1. CaAlSiO4F (C2/c): DFT-r2SCAN enthalpy of formation -3.44 eV per atom; vs experimental value: formation enthalpy -2728 kJ/mol (298.15 K, thermodynamic retrieval using the calorimetric entropy)